YMn2GeC (Cmcm) was studied in PET-OMat-S (machine-learned potential) (remark: without LO-TO splitting), where its highest-frequency Γ mode without LO–TO splitting equals 704 cm^-1.
Within LDA, a substitutional O impurity at the N site (ON) in C2NNbW2 (P3m1) (1 in 4) is found to have an electronic DOS in a window of about ±0.4 eV centered on the Fermi energy of 0.149 states/eV per atom.
The (001) surface of C49 TiSi2 (Cmcm) (5.3 Å film) was studied in PBE (remark: doubtful: it includes the strain energy of another functional's geometry), where its surface formation energy equals 1.68 J m-2.
A sheet of Sb2Ge3O9 (P63/m) (2 layers) was studied in MACE-MPA-0+D3(BJ) (machine-learned potential), where its cleaving energy equals 0.75 J m-2.
Within PBE, a (10-10)-cut slab of CdTe (about 12 Å thick, with Se for the outermost Te) is found to have a mean NN distance of 2.738 Å, a vertical distance between the top and bottom atoms of 9.303 Å and a first-neighbor distance from a substitutional site to the film's host atoms of 2.574 Å.
Within PBEsol, rutile SnO2 (P42/mnm) is found to have a unit-cell edge length a of 4.771 Å and a cell length c of 3.213 Å. As measured, it has a = 4.734, c = 3.185 Å (rutile).
Within SevenNet-l3i5 (machine-learned potential), a neutral missing Ga atom (VGa) in AlGaIn2O6 (R3) (40-atom cell, from the pure elements) is found to have a formation enthalpy of 8.20 eV.
An atomically thin sheet of S3SeSn2 (Cm) (2 layers) was studied in HSE06@PBE, where its calculated bandgap energy equals 1.75 eV.
Within PBEsol, δ-HfN is found to have an electronic DOS in a window of about ±0.2 eV centered on the Fermi energy of 0.310 states/eV per atom and an avg. Fermi velocity v_F of 10.74 10⁵ m/s.
AlGa4P5 (Imm2) was studied in PET-MAD-S 1.6 (machine-learned potential), where its Hill shear modulus equals 48.91 GPa, its isotropic Young's modulus in the Voigt–Reuss–Hill (VRH) scheme equals 121.5 GPa, its Poisson's ratio (Voigt–Reuss–Hill average) equals 0.243, its H_V (empirical estimate) equals 7.385 GPa, its polycrystalline P-wave velocity equals 6.178 km/s and its S-wave velocity of the polycrystalline material equals 3.602 km/s.
Within PBE, the MoTe8Zr(100) surface (P422) (12.9 Å film) is found to have a work function φ of 4.73 eV.
The (100) surface of rutile VO2 (P42/mnm) (6.8 Å film) was studied in PBEsol, where its electronic DOS in a window of about ±0.2 eV centered on the Fermi energy equals 0.429 states/eV per atom, its spin polarization P close to the Fermi level equals 77.01 % and its largest on-site spin moment equals 1.057 Bohr magnetons.
Within PBEsol, GeTiY (P4/nmm) is found to have an electronic DOS in a window of about ±0.2 eV centered on the Fermi energy of 1.067 states/eV per atom.
Within PBE, a neutral Ni antisite on the Si site (Ni_{Si}) (site 2 of 2) in G-phase Ni16Si7V6 (29-atom cell, from the pure elements) is found to have a formation enthalpy of 2.62 eV.
Within HSE06, orthorhombic CaO3Ti (Pnma) is found to have a calculated smallest direct gap of 3.858 eV. As measured, it has a smallest direct gap of 3.5 eV (orthorhombic perovskite, Gamma-Gamma, approximate).
CNNbTa (P3m1) was studied in r²SCAN, where its electronic DOS in a window of about ±0.4 eV centered on the Fermi energy equals 0.477 states/eV per atom.
Ni3Sn4 (C2/m) was studied in optB88-vdW, where its electronic DOS in a window of about ±0.2 eV centered on the Fermi energy equals 0.452 states/eV per atom.
B2AsSb (R3m) was studied in LDA, where its calculated bandgap energy equals 0.78 eV.
An atomically thin sheet of AlInTe3 (Cm) (2 layers) was studied in LDA, where its electronic DOS in a window of about ±0.2 eV centered on the Fermi energy equals 0.177 states/eV per atom.
A neutral N vacancy (next to 3 Al, 2 In and 1 Sc) in ScInAl2N4 (P2/m) (32-atom cell) was studied in PBEsol (remark: doubtful), where its total spin magnetic moment of the cell equals 0.160 Bohr magnetons and its largest on-site spin moment equals 0.021 Bohr magnetons.
Within LDA, the InN2Y(001) surface (I41/amd) (4.6 Å film) (remark: doubtful: it includes the strain energy of another functional's geometry) is found to have a surface formation energy of 1.20 J m-2.
Bi substituting for Sn in HfSnPtSe6 (P3m1) (1 in 4) was studied in r2SCAN+rVV10 (remark: doubtful: the moment doesn't fit the electron count, so bands are partly filled on this k-mesh), where its calculated E_LUMO − E_HOMO equals 0.000 eV.
Within r²SCAN, a (100)-cut slab of Ge2NbSi2W (about 12 Å thick (on the ordered crystal's own axes)) is found to have a work function φ of 4.32 eV.
The (100) surface of VCoSi (Pnma) (11.9 Å film) was studied in PBEsol, where its electronic DOS in a window of about ±0.2 eV centered on the Fermi energy equals 0.770 states/eV per atom.
Within r²SCAN, Ge2Si2TiV (F222) is found to have a unit-cell edge length a of 4.790 Å, a b-axis length of 8.298 Å, a cell length c of 8.547 Å, a density ρ of 5.871 g cm⁻³, a mean NN distance of 2.536 Å and an average distance from V to its 10 nearest neighbors of 2.682 Å.
Within r²SCAN, the (100) surface of NbCrN (P4/nmm) (6.0 Å film) is found to have a work function φ of 3.88 eV.
GeSb2Se2Te2 (R3m) was studied in rVV10 (remark: doubtful), where its conduction-band effective mass equals 0.15 m₀.
cotunnite-type BaI2 was studied in SevenNet-0+D3(BJ) (machine-learned potential), where its volume per atom equals 41.4 Å3/atom. As measured, BaI2 (Pnma) has a volume of 42.18 Å³/atom (diffraction).
Within r²SCAN, the (100) surface of FeB-type HfSi (Pnma) (13.7 Å film) is found to have a work function φ of 2.67 eV.
Within PBEsol, the (100) surface of AgAuSn (I4mm) (7.3 Å film) is found to have a work function φ of 4.46 eV.
Within PBEsol, a neutral Li interstitial in defect chalcopyrite CdIn2Te4 (I-4) (35-atom cell) is found to have a calculated largest energy gap near the Fermi level of 0.774 eV and a calculated E_LUMO − E_HOMO of 0.000 eV. In experiments on undoped CdIn2Te4 (I-4), the band gap is 1.15 eV (indirect).
Within PBEsol, a neutral O interstitial in Ti4GeSi7 (C2) (24-atom cell) is found to have an electronic DOS in a window of about ±0.4 eV centered on the Fermi energy of 0.358 states/eV per atom.